Simulation summary

Formula & Space group & Method & Result & lab value \\
\hline
Sc2ZrRu3Ge3 & Amm2 & r²SCAN & mean atomic volume 16.3 Å3/atom & - \\
Sc$_{12}$Co$_6$Cu & Im$\bar{3}$ & r²SCAN & average Bader volume per Sc atom 13.9 Å^3; average Bader volume per Co atom 23.5 Å^3; average Bader volume per Cu atom 34.1 Å^3 & - \\
SrHBr$_3$ & Pna2$_1$ & r²SCAN+rVV10 shifted to the HSE06 gap & n$_a$(589 nm) 1.81; refractive index for 589 nm light polarised parallel to the b-axis 1.90; index of refraction along c at a wavelength of 589 nm 1.86 & - \\
MnBe$_2$ & P6$_3$/mmc & r²SCAN & interband imaginary permittivity ε″ at 0.5 eV 70; interband imaginary permittivity ε″ at 0.75 eV 50; interband imaginary permittivity ε″ at 1 eV 43; interband imaginary permittivity ε″ at 1.25 eV 36; interband imaginary permittivity ε″ at 1.5 eV 30; interband imaginary permittivity ε″ at 2 eV 19 & - \\
Rb$_3$CePr$_2$S$_6$ & C2/m & r²SCAN+rVV10 & ΔE to next VB (same spin) 1.96 eV; absolute VBM↑–VBM↓ separation 1.94 eV & - \\
LiMgP & Pnma & r²SCAN shifted to the HSE06 gap & refractive index in the long-wavelength limit 2.51; ε$_∞$ 6.30; RI at 589 nm 2.70; long-wavelength refractive-index anisotropy 0.020; optical birefringence at 589 nm 0.025; photon energy at which the direct absorption coefficient reaches 1 μm⁻¹ 3.44 eV & - \\
C$_{10}$H$_{17}$N$_3$O$_5$S & P2$_1$ & HSE06 & computed bandgap energy 3.35 eV & - \\
BaB$_2$C$_2$ & P4/mbm & HSE06 & computed bandgap energy 0.10 eV & - \\
Li4Sc3InS8 & R-3m & r²SCAN & energy above hull (E$_{hull}$) 24 meV atom⁻¹; cohesive energy (E$_{coh}$) 4.55 eV atom⁻¹; crystal density 3.05 g cm⁻³ & - \\
CaHfAsP & R3m & r²SCAN & shear modulus 58.2 GPa; tensile modulus 141 GPa; Poisson's ratio σ 0.22; crystal density 6.17 g cm⁻³; bulk modulus 83.1 GPa; universal anisotropy index (5G_V/G$_R$ + K$_V$/K$_R$ − 6) 0.51 & - \\
KTaSiO5 & C2/c & r²SCAN shifted to the HSE06 gap & refractive index (589 nm, nearly ⊥ bc plane) 1.84; refractive index for 589 nm light polarised parallel to the b-axis 1.87; refractive index (589 nm, 4° from c) 1.96 & - \\
Y3CoSn3 & C2/m & r²SCAN & stiffness matrix element C$_{44}$ 63.2 GPa; stiffness matrix element C$_{55}$ 31.2 GPa; stiffness matrix element C$_{66}$ 42.0 GPa; stiffness matrix element C$_{15}$ -6.2 GPa; stiffness matrix element C$_{25}$ 3.2 GPa; stiffness matrix element C$_{35}$ 1.2 GPa & - \\
CsKCuSb & Cmcm & r²SCAN+rVV10 & energy separation between the two highest valence bands 0.75 eV & - \\
terbium trialuminide & R$\bar{3}$m & r²SCAN & Fermi-level DOS projected onto Tb 5d orbitals (per eV per Tb atom) 0.41; Fermi-level DOS projected onto Al 3p orbitals (per eV per Al atom) 0.21 & - \\
AlSbO$_3$ & R$\bar{3}$ & HSE06 & computed bandgap energy 3.83 eV & - \\
Cs$_2$SiSeS$_2$ & C2/m & r²SCAN+rVV10 & conduction-band effective mass 1.60 m0 & - \\
BaPt2Sb2 & C2/m & r²SCAN+rVV10 & Fermi-level DOS projected onto Ba 5d orbitals (per eV per Ba atom) 0.45; Fermi-level DOS projected onto Pt 5d orbitals (per eV per Pt atom) 0.35; Fermi-level DOS projected onto Sb 5s orbitals (per eV per Sb atom) 0.031; Fermi-level DOS projected onto Sb 5p orbitals (per eV per Sb atom) 0.49 & - \\
SrGdCrO4 & I4mm & HSE06 & maximum absolute local magnetic moment on Gd (atomic-sphere integration) 6.87 μB; maximum absolute local magnetic moment on Cr (atomic-sphere integration) 2.34 μB & - \\
Sc$_2$ZrNiAu$_2$Al$_3$ & Amm2 & r²SCAN & average Bader charge of Sc 1.62 e; average Bader charge of Zr 1.60 e; average Bader charge of Ni -3.14 e; average Bader charge of Au -2.64 e; average Bader charge of Al 1.19 e & - \\
Y4Sb2PSe & P2/m & r²SCAN+rVV10 & absorption cross section per unit volume of a small sphere in water from 400 to 700 nm 11 μm²/μm³; absorption cross section per unit volume of a small sphere in water from 700 to 1350 nm 7.1 μm²/μm³ & - \\
V6MnCo & P4/mmm & r²SCAN & spontaneous magnetization 0.16 T; spin polarization P at the Fermi energy -56 % & - \\
germanium arsenide & R3m & r²SCAN+rVV10 & average Bader charge of Ge 0.32 e; average Bader charge of As -0.32 e & - \\
KTlCu$_2$Cl$_4$ & I222 & r²SCAN+rVV10 & computed lowest direct bandgap including spin-orbit interaction 2.36 eV & - \\
UHo3Cs3S8 & R-3m, no. 166 & r²SCAN+rVV10 & m*$_{DOS}$ (electrons) 6.4 m0; effective density of states in the conduction band at 300 K 4e+20 cm⁻³; E(next same-spin CB) − E(lowest CB) 0.03 eV; effective mass of holes 15 m0; effective hole mass for density of states calculations 7.5 m0; N$_v$ at 300 K 5.2e+20 cm⁻³ & - \\
Ti5CoAs2 & I4/mcm & r²SCAN & magnetic moment per atom 0.22 μB/atom & - \\
La$_2$MnNi$_4$Ge$_3$ & P$\bar{4}$m2 & r²SCAN & average Bader volume per La atom 20.6 Å^3; average Bader volume per Mn atom 13.7 Å^3; average Bader volume per Ni atom 15.2 Å^3; average Bader volume per Ge atom 18.4 Å^3 & - \\
VPtSe4 & Cm, no. 8 & r²SCAN + spin-orbit coupling & m$_{orb}$(Pt) for M ∥ b 0.001 μB; m$_{orb}$(V) for M ∥ b -0.016 μB; orbital moment μ$_L$ of Pt for spins parallel to [−0.12 0 1] 0.003 μB; orbital moment μ$_L$ of V for spins parallel to [−0.12 0 1] -0.014 μB & - \\
Rb$_2$InTiI$_6$ & P$\bar{1}$ & r²SCAN+U+rVV10 & ΔE to next VB (same spin) 0.10 eV & - \\
Cs$_4$Ca$_3$InCl$_{12}$ & Im$\bar{3}$m & r²SCAN+rVV10 & average Bader charge of Cs 0.89 e; average Bader charge of Ca 1.58 e; average Bader charge of In 1.32 e; average Bader charge of Cl -0.80 e & - \\
CaY$_2$Te$_2$Se$_2$ & P2/m & r²SCAN+rVV10 & shear modulus 27.4 GPa; tensile modulus 67.4 GPa; Poisson's ratio σ 0.23; crystal density 4.79 g cm⁻³; bulk modulus 40.8 GPa; universal anisotropy index (5G_V/G$_R$ + K$_V$/K$_R$ − 6) 0.53 & - \\
BiFeOTe$_2$ & P1 & r²SCAN & enthalpy of formation -0.45 eV atom⁻¹ & - \\
Sr$_2$CoO$_3$Cl & P2$_1$/m & r²SCAN & Néel temperature T$_N$ 331 K; T$_{MFA}$ 757 K; Curie–Weiss temperature -674 K; spin wave (SW) bandwidth W$_{SW}$ 114 meV; spin-wave velocity v$_{sw}$ (maximum) 50 km/s & Sr2CoO3Cl (P4/nmm): Néel temperature 330 K (by neutron diffraction, on a powder) \\